Formula	Symmetry	experiment	Method	Result
CuLi₂N	P6/mmm, No. 191	-	r2SCAN	mass density 3.54 g/cm3; formation energy with respect to competing phases 35 meV/atom; cohesive energy per atom 3.29 eV/atom; N(EF) 0.04 per eV per atom
F₅V₂	C2, No. 5	-	r2SCAN+U+rVV10	spin polarisation of the current along its most favourable direction 0.0 %; maximum altermagnetic splitting ΔE_max 0.00 eV; mean altermagnetic band splitting 0.000 eV; energy of the lowest non-altermagnetic order relative to the lowest altermagnetic order -8.0 meV per magnetic atom
CoSiW	Ama2, No. 40	-	r2SCAN	bulk modulus B 304 GPa
Mn3PtN	P4/nmm	-	r2SCAN+rVV10	maximum local moment m_max 3.94 μB; magnetization 0.00 T; absolute value of the spin polarization at EF 0.0 %; energy by which FM order is favored over the best competing order -247 meV per magnetic atom
BeWN2	P63mc	-	r2SCANh	cell volume per atom 9 Å³ per atom
NaSb₃Zn₄	P6₃/mmc, No. 194	-	r2SCAN+rVV10	mass density 5.53 g/cm3; formation energy with respect to competing phases 45 meV/atom; cohesive energy per atom 2.16 eV/atom; N(EF) 0.12 per eV per atom
cubic boron arsenide	-	volume = 13.63 Å³/atom (diffraction)	r2SCAN	cell volume per atom 14 Å³ per atom
GaMgN₃Si	Cc, No. 9	-	HSE06	calculated smallest valence-to-conduction band separation at the same k-point 5.07 eV; mass density 4.19 g/cm3; formation energy with respect to competing phases 12 meV/atom